## TiPdGe [P6̄2m, hexagonal]
SevenNet-0 (machine-learned potential) results
cell volume per atom: 16.0 Å^3/atom
experimental value: volume 15.52 Å³/atom (293 K, diffraction)

## tungsten triselenide [Pm3̄m, cubic]
PBE results
cell volume per atom: 30.4 Å^3/atom